Calculated properties

formula	symmetry	system	theory	remark	result	measured
Rb2AgAlBr6	Fm-3m, #225	with the lattice vectors of Rb2AgAlCl6	HISS	-	calculated smallest direct gap 2.978 eV	-
Cs3KAu2P2	Pm, #6	-	r2SCAN meta-GGA	doubtful	ε(0) 14.4	-
PtGa	Pm-3m, #221	-	vdW-DF3-opt2	-	calculated energy band gap 0.00 eV	PtGa (B20, P213): band gap 0 eV (a metal, no gap)
TeSeO6	R-3, #148	-	DFT-LDA	-	E_f -0.84 eV per atom	-
Cd2Zn2S3Se	Cmm2, #35	-	DFT (PBEsol)	-	bulk modulus 66 GPa	-
Mo2S3Te	P3m1, #156	-	BEEF-vdW	-	V/N 21.0 Å^3/atom	-
Hf2As2Se	P-3m1, #164	-	DFT (PBEsol)	-	E_f -0.60 eV per atom	-
MgHgZn3S5	R3m, #160	with the lattice vectors of CdHgZn3S5	r2SCAN meta-GGA	without LO-TO splitting	highest phonon wavenumber at q = 0 (without LO–TO splitting) 381 cm-1	-
MnP-type platinum monogermanide	Pnma, #62	(100) in-plane biaxial strain of +0.75%	DFT (PBEsol)	-	V/N 16.3 Å^3/atom	unstrained PtGe (Pnma): volume 16.14 Å³/atom (diffraction)
Mo2Ga2C	P63/mmc, #194	-	r2SCAN meta-GGA	-	E_f -0.17 eV per atom	-
KNa2As	Fm-3m, #225	-	DFT-LDA	-	V/N 23.1 Å^3/atom	-
Cs2GeP2	Ibam, #72	(100) in-plane biaxial strain of -3.6%	DFT-LDA	-	elastic strain energy 16.59 meV per atom; direction-averaged in-plane stress σ_ip (positive for tension) -2.348 GPa	-
RbAlPH	P63mc, #186	+3% biaxial strain parallel to (0001), zero out-of-plane strain	DFT-LDA	without LO-TO splitting	highest phonon wavenumber at q = 0 (without LO–TO splitting) 1646 cm-1	-
Sr3InO	Pm-3m, #221	(001) in-plane biaxial strain of +2%	r2SCAN meta-GGA	-	density of states within about 0.2 eV of the Fermi energy 0.777 states/eV per atom; intraband plasma frequency ω_p (isotropic average) 3.044 eV; bare in-plane plasma frequency ω_p,ab 2.850 eV; ħω_p,c 3.399 eV; direction-averaged ρλ 22.91 10⁻¹⁶ Ω m²; ab-plane ρ × λ 28.10 10⁻¹⁶ Ω m²	-
V3Pd2	I4/mmm	-	r2SCAN meta-GGA	-	E_f -0.23 eV per atom	-
Cu2HgIn2Se3S2	Cm, #8	-	r2SCAN meta-GGA	-	lowest optical phonon frequency at Γ (imaginary shown as negative) 24.25 cm-1	-
InAlN2	R3m	-0.8% biaxial strain in the (10-10) plane	DFT (PBEsol)	-	calculated energy band gap 0.83 eV	Al0.5In0.5N (alloy, wurtzite, P63mc): optical gap 2.56 eV (film, sputtered on sapphire, degenerate n-type 10^20-10^21 cm-3, Burstein-Moss shifted)
GaAlSb2	Pmn21, #31	-	DD-PBE0	-	calculated energy band gap 0.88 eV	-
K4SiGeAs4	I222, #23	-	HLE17	-	orientationally averaged effective hole mass (harmonic average) 1.394 mₑ	-
Zr2MoAu	Fm-3m, #225	-	PBEsol+SOC	-	density of states within about 0.2 eV of the Fermi energy 0.792 states/eV per atom; avg. Fermi velocity v_F 4.030 10⁵ m/s	-
LiAuH2	R-3m	-3% uniaxial strain along [11-20], other dimensions held	vdW-DF2	-	calculated energy band gap 1.01 eV	-
Sr2LuBiO6	C2/m, #12	-	r2SCAN+D3(BJ)-ATM	doubtful: it includes the strain energy of another functional's geometry	E_f -2.72 eV per atom	-
Mg2PbS3	P-3m1, #164	-	DFT-LDA	-	calculated energy band gap 1.20 eV	-
Ag2InGaO4	Pnnm	-	DFT (PBEsol)	-	conduction-band effective mass 0.31 mₑ	-
Mn2GaSi	Immm, #71	-	r2SCAN meta-GGA	-	net spin moment 1.26 μ_B/atom	-
Y3ScO6	R-3, #148	+2% axial strain in the [11-20] direction	HSE06 hybrid DFT	-	calculated energy band gap 6.18 eV	-
ScPtSn	F-43m	-	WC	-	V/N 21.4 Å^3/atom	ScPtSn (P-62c): volume 19.13 Å³/atom (diffraction)
CuSnSb	P3m1, #156	-	r2SCAN meta-GGA	without LO-TO splitting	highest phonon wavenumber at q = 0 (without LO–TO splitting) 195 cm-1	-
Pt6Zn2N	Fm-3m, #225	-	PET-OMat-S (machine-learned potential)	-	aggregate compressional wave velocity V_P 3.906 km s⁻¹; aggregate shear-wave velocity V_S 1.503 km s⁻¹; Debye temperature Θ_D from the average sound velocity 207.2 K	-
BaSrAg2P2	P-3m1, #164	-	HSE06 hybrid DFT	-	calculated energy band gap 0.74 eV	-
Ag2Rh3Zn	P4/mmm, #123	-	DFT (PBEsol)	-	V/N 14.5 Å^3/atom	-
Sc2AsSe	C2/m	-	mBEEF	-	V/N 20.8 Å^3/atom	-